{"formula": "GeSi3O8", "sg": "P3", "xc": "MACE-MPA-0 (machine-learned potential)", "V/N [Å³ per atom]": 16.8}
{"formula": "Cu", "sg": "Fm-3m", "xc": "AM05", "V/N [Å³ per atom]": 11.3, "experiment": "volume = 11.81 Å³/atom (diffraction)"}
{"formula": "AgAuY2O4", "sg": "P-6m2", "xc": "DFT (PBEsol)", "V/N [Å³ per atom]": 16.2}
{"formula": "As8Te9", "sg": "R-3m", "xc": "DFT-LDA", "V/N [Å³ per atom]": 26.0}
{"formula": "rock-salt LiCl", "sg": "Fm-3m", "xc": "DFT (PBE)", "V/N [Å³ per atom]": 17.1, "experiment": "volume = 17.00 Å³/atom (diffraction)"}
{"formula": "Zn2SSe", "sg": "P4/mmm", "xc": "PW91", "V/N [Å³ per atom]": 18.4}
{"formula": "BaMn2Bi2", "sg": "I4/mmm", "case": "+3.6% (100) biaxial strain", "xc": "DFT (PBEsol)", "V/N [Å³ per atom]": 28.6}
{"formula": "Ga3AlN4", "sg": "P3m1", "xc": "LAK", "V/N [Å³ per atom]": 11.4}
{"formula": "wurtzite CdS", "sg": "P63mc", "xc": "MACE-MPA-0 (machine-learned potential)", "V/N [Å³ per atom]": 26.3, "experiment": "volume = 25.12 Å³/atom (diffraction)"}
{"formula": "Sn2CSi5", "sg": "Cmm2", "case": "1 GPa", "xc": "PBE+D3", "V/N [Å³ per atom]": 20.5}
{"formula": "WMoO6", "sg": "Imma", "case": "+3% (001) biaxial strain", "xc": "DFT (PBEsol)", "V/N [Å³ per atom]": 14.5}
{"formula": "MoSiC2", "sg": "P-4m2", "case": "+2% (001) biaxial strain", "xc": "PET-OMat-S (machine-learned potential)", "V/N [Å³ per atom]": 11.9}
{"formula": "CaFeF5", "sg": "P21/c", "xc": "PBE+U", "V/N [Å³ per atom]": 14.8, "experiment": "volume = 14.11 Å³/atom (diffraction)"}
{"formula": "Ge3Si3N8", "sg": "Imm2", "case": "-4.5% uniaxial strain along [100]", "xc": "PET-OMat-S (machine-learned potential)", "V/N [Å³ per atom]": 9.0}
{"formula": "CdZnTe2", "sg": "R3m", "case": "-2.4% (0001) biaxial strain", "xc": "PET-OMat-S (machine-learned potential)", "V/N [Å³ per atom]": 31.8}
{"formula": "CdMgHg2STe3", "sg": "Aem2", "xc": "PET-OMat-S (machine-learned potential)", "V/N [Å³ per atom]": 33.3}
{"formula": "rock-salt SnTe", "sg": "Fm-3m", "xc": "DFT (PBE)", "V/N [Å³ per atom]": 33.5, "experiment": "volume = 31.45 Å³/atom (diffraction)"}
{"formula": "PbGe15", "sg": "P3m1", "xc": "GFN1-xTB (tight binding)", "V/N [Å³ per atom]": 25.2}
{"formula": "C15 ScAl2", "sg": "Fd-3m", "xc": "DFT (PBE)", "V/N [Å³ per atom]": 18.2}
{"formula": "HfSnS4", "sg": "Cmmm", "case": "-1.5% uniaxial strain along [100]", "xc": "PET-OMAD-S (machine-learned potential)", "V/N [Å³ per atom]": 22.2}
{"formula": "HfGe2SiO8", "sg": "Pm", "case": "+0.8% biaxial strain in the (001) plane", "xc": "SevenNet-0 (machine-learned potential)", "V/N [Å³ per atom]": 10.1}
{"formula": "YBiTe3", "sg": "R3m", "case": "+0.8% biaxial strain in the (0001) plane", "xc": "MACE-MPA-0+D3(BJ) (machine-learned potential)", "V/N [Å³ per atom]": 33.6}
{"formula": "W3ReS4Se4", "sg": "P3m1", "case": "-2% (0001) biaxial strain", "xc": "PBE+D3(BJ)", "V/N [Å³ per atom]": 17.9}
{"formula": "Pd2Ni5", "sg": "R-3m", "case": "antiferromagnetic order between adjacent (11-20) planes", "xc": "DFT (PBEsol)", "V/N [Å³ per atom]": 11.7}